Computed values

With rev-vdW-DF2, we obtain for orthorhombic Fe$_2$NiSi (iron nickel silicide) in Imm2 a magnetization M of 1.1 μB per atom. Experimentally, Fe2NiSi (inverse Heusler, Hg2CuTi type, F-43m) has a saturation moment per atom of 1.025 μB (SQUID magnetometry).

With PET-MAD-S 1.6+D3(BJ) (machine-learned potential), we obtain for hexagonal InAl$_3$S$_4$ (indium aluminum sulfide) in P6$_3$mc a second-order elastic constant C$_{44}$ of 9.48 GPa and a ν$_{VRH}$ of 0.266.

With r²SCAN, we obtain for Mo2RuIr5Al4 in I4/mmm an average volume per atom of 14 A^3/atom.

With r²SCAN, we obtain for Pt4GeSi in P4mm an average volume per atom of 15 A^3/atom.

With r²SCAN-L, we obtain for tetragonal Mg$_3$Sc$_2$Fe intermetallic in P4/mmm an average volume per atom of 20 A^3/atom.

With r²SCAN+D4, we obtain for Cs3K2AuSb2 in R-3m a m$_e$* of 0.24 m0.

With PET-OMat-S (machine-learned potential), we obtain for FeSc3N in Pm-3m a min. optical phonon freq. at Γ (imag. as negative) of -55.90 cm⁻¹.

Calculations on cubic barium hexafluoropalladate(IV) in Fm$\bar{3}$m with r²SCAN+SOC yield a formation energy from the elements of -2.5 eV/atom.